{"formula": "MgCdHgTe3", "sg": "Cm, monoclinic", "xc": "PET-OMAD-S (machine-learned potential)", "formation energy per atom [eV atom⁻¹]": -0.4}
{"formula": "K3Li3P2", "sg": "R-3m", "xc": "MACE-MPA-0 (machine-learned potential)", "formation energy per atom [eV atom⁻¹]": -0.4}
{"formula": "LaAgSn", "sg": "P63mc, hexagonal", "xc": "DFT (r2SCAN)", "formation energy per atom [eV atom⁻¹]": -0.7}
{"formula": "ZnCd3Sb8", "sg": "P1", "xc": "PBEsol+D3(BJ)", "remark": "doubtful: it includes the strain energy of another functional's geometry", "formation energy per atom [eV atom⁻¹]": 0.2}
{"formula": "Sr2AlFeO6", "sg": "Fm-3m, cubic", "xc": "DFT (PBEsol)", "remark": "not the ground state", "formation energy per atom [eV atom⁻¹]": -2.5}
{"formula": "ZrVSn", "sg": "P4/nmm, tetragonal", "xc": "SCAN", "remark": "doubtful: it includes the strain energy of another functional's geometry", "formation energy per atom [eV atom⁻¹]": -0.4}
{"formula": "Sn3PbGe2Si2", "sg": "C2, monoclinic", "xc": "DFT (PBEsol)", "formation energy per atom [eV atom⁻¹]": 0.1}
{"formula": "Zn2HfTiN4", "sg": "P2/m", "xc": "hybrid DFT (HSE06)", "formation energy per atom [eV atom⁻¹]": -0.9}
{"formula": "LiTaO2", "sg": "P63/mmc", "xc": "DFT (PBEsol)", "formation energy per atom [eV atom⁻¹]": -2.5}
{"formula": "HfZr2Pt3Ni3Zn3", "sg": "Imm2", "xc": "DFT (r2SCAN)", "formation energy per atom [eV atom⁻¹]": -0.7}
{"formula": "MoAl", "sg": "Pmma, orthorhombic", "xc": "DFT (r2SCAN)", "formation energy per atom [eV atom⁻¹]": -0.1}
{"formula": "Mg2ZrS3O", "sg": "Cm", "xc": "DFT (PBEsol)", "formation energy per atom [eV atom⁻¹]": -1.7}
{"formula": "CdPt2In", "sg": "Pmm2, orthorhombic", "xc": "BLYP", "remark": "doubtful", "formation energy per atom [eV atom⁻¹]": -0.3}
{"formula": "BaSrPb2O6", "sg": "Imm2", "xc": "MACE-MPA-0 (machine-learned potential)", "formation energy per atom [eV atom⁻¹]": -1.9}
{"formula": "MgCd2ZnSe4", "sg": "Cm, monoclinic", "xc": "r2SCAN+D3(BJ)", "formation energy per atom [eV atom⁻¹]": -0.9}
{"formula": "Ti3SSe5", "sg": "P3m1, trigonal", "xc": "r2SCAN+D3(BJ)", "formation energy per atom [eV atom⁻¹]": -1.4}
{"formula": "Y3Ag2Ga", "sg": "P4/mmm", "xc": "rev-vdW-DF2", "formation energy per atom [eV atom⁻¹]": -0.5}
{"formula": "GdScO2", "sg": "R-3m, rhombohedral", "xc": "DFT (r2SCAN)", "formation energy per atom [eV atom⁻¹]": -3.1}
{"formula": "Zr3N", "sg": "P6322", "xc": "TM", "formation energy per atom [eV atom⁻¹]": -1.0}
{"formula": "MgNbOsGa", "sg": "F-43m, cubic", "xc": "hybrid DFT (HSE06)", "formation energy per atom [eV atom⁻¹]": -0.3}
{"formula": "CuAgZnIn", "sg": "F-43m, cubic", "xc": "r2SCAN+SOC", "formation energy per atom [eV atom⁻¹]": 0.1}
{"formula": "Au3Pd", "sg": "Pmm2, orthorhombic", "xc": "MS-PBEl", "formation energy per atom [eV atom⁻¹]": 0.0, "lab value": "Au3Pd (alloy, Fm-3m): formation enthalpy = -32 kJ/mol (298 K, direct reaction calorimetry)"}
{"formula": "CaTiN2", "sg": "Pmmn, orthorhombic", "xc": "PBEsol+SOC", "remark": "doubtful: it includes the strain energy of another functional's geometry", "formation energy per atom [eV atom⁻¹]": -1.6}
{"formula": "CaTaVO6", "sg": "Cm", "xc": "DFT (LDA)", "remark": "doubtful: it includes the strain energy of another functional's geometry", "formation energy per atom [eV atom⁻¹]": -3.1}
{"formula": "LiAgSe", "sg": "F-43m", "xc": "RPA@r2SCAN", "formation energy per atom [eV atom⁻¹]": -0.8}
{"formula": "La2AgSn3", "sg": "Cm, monoclinic", "xc": "r2SCAN+SOC", "formation energy per atom [eV atom⁻¹]": -0.7}
{"formula": "PtCuAl", "sg": "P-3m1", "xc": "DFT (PBEsol)", "formation energy per atom [eV atom⁻¹]": -0.6}
{"formula": "SnCSi", "sg": "Imm2", "xc": "OFR2", "remark": "doubtful: it includes the strain energy of another functional's geometry", "formation energy per atom [eV atom⁻¹]": 0.5}
{"formula": "Zr3S3Se2Te", "sg": "R3", "xc": "HSE06+D3(BJ)", "formation energy per atom [eV atom⁻¹]": -1.6}
{"formula": "K4CdBi2", "sg": "R-3m, rhombohedral", "xc": "DFT (PBEsol)", "formation energy per atom [eV atom⁻¹]": -0.3}
{"formula": "Sr2Li2HfSe5", "sg": "C2/m", "xc": "PET-MAD-S 1.6 (machine-learned potential)", "formation energy per atom [eV atom⁻¹]": -1.8}
{"formula": "CsMgH2F", "sg": "P4/mmm", "xc": "DFT (PBEsol)", "formation energy per atom [eV atom⁻¹]": -1.2}